Ti₂NbIn (P4/mmm) by DFT-r2SCAN → ωp 3.78 eV, Fermi velocity vF (rms) 3.40 ×10⁵ m/s, interconnect figure of merit ρλ 12.5 ×10⁻¹⁶ Ω m², lowest Drude plasma frequency 2.98 eV, ωp,max 4.13 eV, ρ × λ (best axis) 10.6 ×10⁻¹⁶ Ω m²
YSF (Pnma) by DFT-r2SCAN → hole eff. mass (b direction) 0.69 m₀, hole effective mass along c 0.71 m₀
ScMg₃Ag₂ (P6₃/mmc) by DFT-r2SCAN → principal component of the electric field gradient at the scandium site -2.22 ×10²¹ V/m², Sc quadrupolar asymmetry parameter ηQ 0.00, magnitude of e²qQ/h at the Sc site 11.8 MHz, highest zero-field quadrupole resonance frequency of the Sc nuclei 2.53 MHz, principal component of the electric field gradient at the silver site 1.74 ×10²¹ V/m², Ag quadrupolar asymmetry parameter ηQ 0.00
Sc6Rh5Ag (Immm) by DFT-r2SCAN → computed VBM–CBM gap 0.00 eV
Ti₂ReZn (P4/mmm) by DFT-r2SCAN → Ti 3d electron count per atom (filled states) 3.0, titanium 3d band centre (filled states only, Fermi level at zero) -1.86 eV, Re 5d electron count per atom (filled states) 6.2, rhenium 5d band centre (filled states only, Fermi level at zero) -2.37 eV, Zn 3d electron count per atom (filled states) 9.9, zinc 3d band centre (filled states only, Fermi level at zero) -7.15 eV
WMo₃Te₂Se₆ (P3m1) by r2SCAN+rVV10 → band-gap shift per unit pressure 19.7 meV/GPa, computed volumetric deformation potential of the energy gap -0.74 eV, computed volume deformation potential of the minimum direct band gap -1.97 eV, incompressibility K 37.8 GPa
CuInS₂ (R3m) by DFT-r2SCAN → volume 21.2 Å3/atom; vs observed: CuInS2 (I-42d): volume 21.22 Å³/atom (diffraction)
La₂ZnHfO₆ (R3̄) by DFT-r2SCAN → ΔHf -3.31 eV/atom
Y4SnBi3 (Pm-3m) by r2SCAN+rVV10 → volume 30.8 Å3/atom
C₉H₁₀ClNO (P1̄) by r2SCAN + spin-orbit coupling → valence-band spin splitting 0.00 meV, valence-band spin-splitting strength αv 0.00 eV Å, spin-splitting energy ΔE (CB) 0.00 meV, conduction band spin splitting parameter αc 0.00 eV Å
Nb₈Sn (I4/mmm) by DFT-r2SCAN → computed electronic band gap Eg with SOC included 0.00 eV
Ce2Ni7-type La₂Co₇ by DFT-r2SCAN → NN Co–Co separation 2.36 Å, nearest-neighbour La–Co distance 2.98 Å
K₃Tm₂ScSe₆ (C2/m) by r2SCAN+rVV10 → VB1–VB2 splitting 0.00 eV
LaYSi (P4/nmm) by DFT-r2SCAN → volume-normalised absorption cross-section of a small spherical particle in water over 400–700 nm 14 μm²/μm³, volume-normalised absorption cross-section of a small spherical particle in water over 700–1350 nm 5.5 μm²/μm³
SrZn₆Ga₂ (P4/mmm) by DFT-r2SCAN → CIELAB lightness L* 86, redness (a*) -2, CIELAB b* (+ yellow, − blue) -2, CIELAB chroma C* 3
CaSnRuO₆ (P3̄1c) by DFT-r2SCAN → O 2p electron count per atom (filled states) 4.9, oxygen 2p band centre (filled states only, Fermi level at zero) -2.77 eV